MACE-MPA-0 (machine-learned potential) run on ordered Zr0.5Hf0.5O2 [No. 59] finished: volume per atom = 12 Å³ per atom
PBE run on iron palladium [No. 166], (11-20)-oriented surface, film thickness 8.1 Å finished: average nearest-neighbor distance ⟨dNN⟩ = 2.560 Å, separation of the film's two opposite outermost atomic planes = 6.827 Å, separation of the closest pair of atoms = 2.434 Å
PBE run on C14 Mg2Y [P63/mmc] finished: electronic density of states near the Fermi level (within about 0.4 eV) = 0.995 states/eV per atom
SCAN run on GeBi2Te4 [R-3m], sheet, 2 layers finished: CBM depth below vacuum = 4.3 eV
PBEsol run on zinc-blende CdTe [F-43m], neutral Te-on-Cd antisite, 32-atom cell, Cd-rich finished: ΔEf = 2.9 eV
TPSS run on Al2SeS [Pmn21], neutral Al vacancy (next to 1 Al and 3 S), 32-atom cell, from the pure elements (remark: doubtful: it includes the strain energy of another functional's geometry) finished: ΔEf = 3.1 eV
r2SCAN run on Zr3Ru3VSi2 [No. 189] finished: electronic density of states near the Fermi level (within about 0.4 eV) = 0.556 states/eV per atom
LDA run on actinium dihydride [No. 225], (111)-oriented surface, film thickness 10.1 Å (remark: doubtful: it includes the strain energy of another functional's geometry) finished: E_surf = 0.7 J/m²
r2SCAN run on cadmium diarsenide [No. 98], neutral Cd self-interstitial, supercell of 24 atoms finished: maximum host-atom displacement = 0.314 Å
r2SCAN run on TaV4Mo [F-43m], neutral Mo-on-Ta antisite, 24-atom cell, from the pure elements (remark: doubtful: it includes the strain energy of another functional's geometry) finished: ΔEf = 0.5 eV
SevenNet-l3i5 (machine-learned potential) run on RuCoAl4 [No. 166], (11-20)-oriented surface, film thickness 4.0 Å finished: E_surf = 1.3 J/m²
PBEsol run on GeSi7 [R3m], Al substituting for Ge, 1 in 4 (remark: doubtful: it includes the strain energy of another functional's geometry) finished: ΔE_sub = 0.9 eV
PBEsol run on In2CTe [R3m], (11-20) surface, 3.9 Å film finished: CBM depth below vacuum = 3.9 eV
r2SCAN+D3(BJ)-ATM run on copper gallium sulfide [No. 31], (100)-oriented surface, film thickness 7.5 Å finished: ionisation energy = 5.5 eV
LDA run on 4H-tin disulfide [No. 186], free-standing 2D crystal, 2L finished: CBM depth below vacuum = 5.5 eV; vs measured: SnS2 (P-3m1): electron affinity = 4.16 eV (single crystal, 300 K, slight surface contamination, possible band bending, XPS and IPES)
PBEsol run on cubic cobalt(II,III) oxide, neutral Co vacancy (4-fold site), supercell of 28 atoms (remark: not the ground state) finished: calculated energy gap between occupied and unoccupied states = 0.000 eV
BLYP run on ordered Zr0.5Ti0.5N [No. 123], (110)-oriented surface, film thickness 4.4 Å finished: work function = 1.7 eV
PBE run on Ni3Sn2Sb2 [C2/m] finished: volume per atom = 19 Å³ per atom
PET-OMAD-S (machine-learned potential) run on FeNiB2 [No. 31], (010)-oriented surface, film thickness 10.4 Å finished: E_surf = 2.7 J/m²
HSE06@PBE run on HfZrS4 [C2/m] finished: calculated direct gap Eg,dir = 1.913 eV
MACE-MPA-0+D3(BJ) (machine-learned potential) run on NiBr2 [R-3m] finished: formation enthalpy = -0.6 eV per atom; vs measured: formation enthalpy = -212.1 kJ/mol (298 K)
optB86b-vdW run on BiSbSTe2 [R3m], sheet, 2 layers finished: calculated band-gap energy = 0.5 eV
MACE-MPA-0 (machine-learned potential) run on ordered Hf0.5Zr0.5 [No. 187], (11-20)-oriented surface, film thickness 9.7 Å finished: E_surf = 1.8 J/m²
PBE run on CdMnTe2 [No. 156] (remark: not the ground state) finished: magnetic moment = 1.2 Bohr magnetons per atom